## tetragonal Cs2GeF4Br2 (space group I4/mmm, #139)
HSE06 results
formation energy: -2.34 eV per atom

## MgVO3 (space group Cmcm)
PET-OMat-S (machine-learned potential) results
volume: 14.5 Å³ per atom
measured: MgVO3 (Cmmm): volume 13.88 Å³/atom (diffraction)

## trigonal Cd3ZnS3Te (space group P3m1, #156)
LDA results
remark: doubtful: it includes the strain energy of another functional's geometry
formation energy: -0.55 eV per atom

## rhombohedral BaCuGa2 (space group R-3m, #166)
r²SCAN results
resistivity from phonons at 300 K (in the basal plane): 24.93 μΩ cm
resistivity from phonons at 300 K (along c): 72.17 μΩ cm
electron-phonon coupling constant λ: 0.728
electrons' mean free path at 300 K: 5.560 nm

## Ag2Cu3 (space group C2/m)
r²SCAN results
volume: 14.0 Å³ per atom

## tetragonal LaTaAs (space group P4/nmm, #129)
HSEsol results
volume: 22.2 Å³ per atom

## rhombohedral Ga5P3AsSb (space group R3m, #160)
HSE06 results
calculated band gap: 0.58 eV

## CdTe (cadmium(II) telluride)
PBEsol results
volume: 34.2 Å³ per atom
measured: volume 34.01 Å³/atom (diffraction)